DFT results

SrFeCoSi2 (I-4m2), +1.5% biaxial strain in the (001) plane by HISS => near-Fermi-level density of states (DOS, window half-width ≈ 0.2 eV) 0.262 states/eV per atom, E$_{strain}$ 6.698 meV atom⁻¹, mean in-plane stress (negative in compression) 4.204 GPa
zinc-blende indium(III) nitride by MS0 => atomic volume 15.7 Å3/atom [measured: InN (P63mc): volume 15.39 Å³/atom (diffraction)]
Ti-Ni-Al compound TiNiAl$_{2}$ (Cmcm) by N12 => atomic volume 14.3 Å3/atom
Nb-Cu compound NbCu (Cmcm) by PBEsol => crystallographic density D$_{x}$ 8.953 g cm⁻³, average nearest-neighbor distance 2.551 Å, cell parameter a 2.596 Å, b 10.50 Å, c lattice constant 4.259 Å, average Cu-site bond length (11 nearest neighbors) 2.678 Å
Ba-Au compound BaAu$_{5}$ (F$\bar{4}$3m) by HSE12s => atomic volume 21.7 Å3/atom [measured: BaAu5 (P6/mmm): volume 21.23 Å³/atom (diffraction)]
FePt2Ni (P4/mmm), +1% biaxial strain in the (001) plane by PBEsol => lowest Γ-point phonon frequency excluding acoustic modes (imaginary reported as negative) 106.0 cm^-1
Sc-Ga-Al compound Sc$_{2}$GaAl$_{3}$ (Pmm2) by GAM => near-Fermi-level density of states (DOS, window half-width ≈ 0.2 eV) 0.342 states/eV per atom
La-Pt-Cu compound La$_{2}$PtCu (Amm2), -3.6% biaxial strain in the (100) plane, other dimensions held by MACE-MPA-0 (machine-learned potential) => lowest Γ-point phonon frequency excluding acoustic modes (imaginary reported as negative) 68.50 cm^-1
8H-silicon carbide, +0.5% biaxial strain in the (0001) plane by r2SCAN => lowest Γ-point phonon frequency excluding acoustic modes (imaginary reported as negative) 115.2 cm^-1, orientation-averaged phonon thermal conductivity at room temperature 329.1 W/mK, phonon thermal conductivity perpendicular to the c-axis at room temperature 369.4 W/mK, c-axis phonon thermal conductivity κ$_{ph}$ at room temperature 248.5 W/mK, average κ$_{L}$ at room temperature (isotopically pure) 369.9 W/mK [measured: SiC (6H, P63mc): thermal conductivity 4.9 W/(cm K), or 490 W/(m K) (single crystal, in the basal plane, 300 K, n-type, N impurity 1e17 per cm3, longitudinal heat flow); unstrained SiC (6H, P63mc): thermal conductivity 273 W/(m K) (single crystal, along c, 300 K, semi-insulating); unstrained SiC (phase not stated): thermal conductivity 4.9 W/(cm K) (300 K)]
MgZn3O4 (Amm2) by r2SCAN => calculated direct gap E$_{g}$,dir 1.758 eV [measured: Mg0.25Zn0.75O (alloy, wurtzite, P63mc): band gap 3.8 eV (film, 300 K, optical absorption)]
theta-tantalum mononitride (P$\bar{6}$m2), +0.75% biaxial strain in the (10-10) plane by HSE06 => near-Fermi-level density of states (DOS, window half-width ≈ 0.2 eV) 0.017 states/eV per atom, E$_{strain}$ 3.211 meV atom⁻¹, mean in-plane stress (negative in compression) 6.258 GPa
Sr-Au-Bi compound SrAuBi (I4$_{1}$md) by r2SCAN => near-Fermi-level density of states (DOS, window half-width ≈ 0.2 eV) 0.336 states/eV per atom
SrCaAuSb (F-43m), -0.75% uniaxial strain along [100] by GW (G₀W₀@HSE06) => calculated direct gap E$_{g}$,dir 0.733 eV
Sc-Hf-Al-Rh compound Sc$_{3}$Hf$_{2}$AlRh$_{6}$ (Immm) by r2SCAN => formation enthalpy -1.04 eV atom⁻¹
AsGa$_{4}$NP$_{2}$ (Pmm2) by HSE06 => formation enthalpy -0.32 eV atom⁻¹
MgCrO$_{4}$ (magnesium chromate) (Cmcm) by r2SCAN => atomic volume 12.1 Å3/atom [measured: volume 11.78 Å³/atom (diffraction)]
magnesium zinc oxide Mg$_{2}$Zn$_{3}$O$_{5}$ (Imm2) by MS-PBEl => formation enthalpy -1.83 eV atom⁻¹
Sr2V2O7 (C2/m) by vdW-DF2 (remark: doubtful) => electron effective mass 2.53 m₀
chalcopyrite CuInSe2 (I-42d) by PBEsol => atomic volume 24.1 Å3/atom [measured: volume 24.29 Å³/atom (diffraction)]
strontium lanthanum gold phosphide SrLaAu$_{2}$P$_{2}$ (P$\bar{3}$m1) by PBEsol => lowest Γ-point phonon frequency excluding acoustic modes (imaginary reported as negative) 62.19 cm^-1
V-W-Ir-Ni compound VWIrNi (Pmmm) by HSE12 => lowest Γ-point phonon frequency excluding acoustic modes (imaginary reported as negative) 141.8 cm^-1
magnesium bismuth oxide MgBi$_{2}$O$_{6}$ (C2/m) by AM05 => formation enthalpy -0.96 eV atom⁻¹
CaGe$_{2}$PtSi (I4mm), +2.4% biaxial strain in the (110) plane, other dimensions held by SCAN+rVV10 => calculated band gap 0.00 eV
LaPtSi (I41md) by HSEsol => near-Fermi-level density of states (DOS, window half-width ≈ 0.2 eV) 0.482 states/eV per atom
calcium magnesium tungsten oxide CaMgW$_{2}$O$_{8}$ (I$\bar{4}$) by HSE06 => calculated band gap 4.71 eV
HfPbGe2O8 (P2/m), on the lattice of HfSnGe2O8 by DD-r2SCANH => calculated band gap 3.37 eV
Co$_{6}$Ge$_{2}$Si (P$\bar{6}$2m) by WC => magnetization M 0.57 μB/atom
Cu3AsS4 (Pmn21) by BEEF-vdW (remark: doubtful: the gap is so narrow that the bands may be crossed or inverted) => calculated band gap 0.03 eV [measured: band gap 1.24 eV]
wurtzite boron phosphide (P6$_{3}$mc), +0.75% biaxial strain in the (11-20) plane by LDA (remark: without LO-TO splitting) => highest optical phonon frequency at Γ 809 cm^-1 [measured: unstrained BP (zinc blende, F-43m): highest zone-centre phonon 794 cm⁻¹ (300 K, Raman scattering)]
tantalum vanadium silicide TaV$_{2}$Si$_{6}$ (C222) by PBEsol (remark: without LO-TO splitting) => highest optical phonon frequency at Γ 440 cm^-1
scandium gallium aluminum nitride ScGaAl$_{2}$N$_{4}$ (R3m) by SOGGA => incompressibility 181 GPa
scandium manganese silicide ScMn$_{2}$Si$_{2}$ (I4/mmm), on the lattice of ErMn2Si2 by PBEsol (remark: without LO-TO splitting) => highest optical phonon frequency at Γ 431 cm^-1